Computed values

Q: What does DFT (r2SCAN) give for neutral H in an interstitial position in In3Ga2Al3N8 (indium gallium aluminum nitride) [Cmm2] (32-site supercell, all Δμ = 0 relative to the elemental phases)?
A: The defect formation energy is 1.85 eV.

Q: What does PET-MAD-S 1.6 (machine-learned potential) give for a neutral Ti-on-Ta antisite (site 2 of 4) in Ta5Ti3C8 [C222] (32-atom cell, from the pure elements)?
A: The defect formation energy is -0.75 eV.

Task: estimate the r²SCAN+D3(BJ)-ATM result for the (10-10) surface of ZrCuAl [P-62m] (11.3 Å film).
Answer: WF 3.54 eV

Task: estimate the hybrid DFT (HSE06) result for P substituting for O in Rb2CdSe2O6 [R-3m] (1 in 24).
Answer: calculated largest gap near EF 2.202 eV, calculated energy gap between occupied and unoccupied states 1.785 eV, total spin moment per cell 1 μ_B and largest on-site spin moment 0.441 μ_B
In experiments on undoped Rb2CdSe2O6 (R-3m), the band gap is 4.75 eV (powder, UV-vis diffuse reflectance).

Q: What does hybrid DFT (HSE06) give for the (101) surface of Co2CuAl3 [P4/mmm] (10.8 Å film)?
A: The calculated Eg is 0.00 eV.

Task: estimate the SG4 result for a (10-11) slab of BaCu4P2 (barium copper phosphide) [R-3m] (slab thickness = 6.9 Å) (remark: doubtful: it includes the strain energy of another functional's geometry).
Answer: specific surface energy 0.90 J m-2

Task: estimate the DFT (LDA) result for an orthorhombic CsAgCl2(001) slab (slab thickness = 8.3 Å).
Answer: VBM depth below vacuum 5.73 eV

Q: What does v2-sregTM give for Al on the Co site (site 3 of 4) in intermetallic Co4Ni3Cu3 [P3m1] (doped with 8.33% aluminum)?
A: The D(E) averaged from about 0.4 eV below to about 0.4 eV above EF is 0.929 states/eV per atom, the near-EF spin polarization is -59.78 %, the total spin moment per cell is 22.31 μ_B and the largest on-site spin moment is 1.730 μ_B.

Task: estimate the MACE-MPA-0 (machine-learned potential) result for Zn on the Bi site in rhombohedral double perovskite Ba2BiTaO6 (1/4 substitution).
Answer: substitution energy E_sub -0.14 eV

Q: What does DFT (r2SCAN) give for C on the N site (site 2 of 3) in wurtzite-derived Zn3MoN4 (1/16 substitution)?
A: The length of lattice vector a is 6.474 Å, the cell parameter along the b axis is 5.664 Å, the lattice parameter c is 5.329 Å, the mean distance between the dopant and its 4 nearest neighbours is 2.024 Å and the volumetric strain based on volume per atom is 0.537 %.

Q: What does DFT (r2SCAN) give for a neutral Se vacancy (next to 2 Cr, 1 Ga and 1 Zn) in Zn2Cr3GaSe8 [R-3m] (28-atom cell) (remark: not the ground state)?
A: The average displacement of first-nearest-neighbor atoms away from the defect site is 0.317 Å and the largest displacement of a host atom is 0.770 Å.

Q: What does DFT-PBEsol give for Mo on the Ru site in YMnRuC2 (yttrium manganese ruthenium carbide) [I-4m2] (1/5 substitution)?
A: The length of lattice vector a is 3.617 Å, the lattice parameter c is 9.603 Å, the mean distance between the dopant and its 4 nearest neighbours is 2.028 Å and the volumetric strain based on volume per atom is 1.030 %.